compound & symmetry & system & expt. & method & remark & volume [Å³/atom] \\
\hline
chalcopyrite CuInSe2 & I-42d & +1.6% biaxial strain in the (100) plane & unstrained CuInSe2 (I-42d): volume = 24.29 Å³/atom (diffraction) & DFT (LDA) & - & 24.2 \\
trigonal PbBrI & P3m1 & - & - & r²SCAN+rVV10 & - & 38.5 \\
tetragonal Fe6PtNi5 & P4/mmm & -1.6% axial strain in the [110] direction & - & EAM (force field) & - & 11.5 \\
orthorhombic ZrNb3Si2Ge2 & Pmm2 & at p = 12 GPa & - & PET-OMat-S (machine-learned potential) & doubtful: it relaxed to a cell whose proportions differ from the given one's by over 8% & 16.0 \\
tetragonal ditantalum boride & I4/mcm & - & volume = 13.56 Å³/atom (diffraction) & PET-OMat-S (machine-learned potential) & - & 13.8 \\
tetragonal LaNi2P2 & I4/mmm & -2% axial strain in the [110] direction & unstrained LaNi2P2 (I4/mmm): volume = 15.47 Å³/atom (diffraction) & DFT-PBE & - & 15.4 \\
hexagonal Zn2AsI & P-6m2 & - & - & DFT-PBEsol & - & 21.7 \\
rhombohedral In2GaAlO6 & R3 & - & - & SevenNet-l3i5 (machine-learned potential) & - & 11.2 \\
monoclinic Ge7Si5 & C2 & - & - & GFN1-xTB (tight binding) & - & 23.3 \\
tetragonal MgLu2O4 & I4/mmm & at p = 6 GPa & - & DFT (LDA) & - & 10.5 \\
trigonal Cd3S2Se & P3m1 & -2% (10-10) biaxial strain & - & PET-OMAD-S (machine-learned potential) & - & 25.4 \\
tetragonal IrCoNiSi6 & I4mm & - & - & DFT-PBE & - & 13.9 \\
tetragonal CaMgNCl & I-4m2 & - & - & DFT-PBE & - & 17.6 \\
Ga2AlP3 & P3m1 & - & - & DFT-PBEsol & - & 20.3 \\
tetragonal KMnAs & P4/nmm & - & - & DFT-PBEsol & - & 23.2 \\
monoclinic ordered Hg0.5Zn0.5S & Cm & +0.8% (001) biaxial strain & - & PET-MAD-S 1.6+D3(BJ) (machine-learned potential) & - & 22.4 \\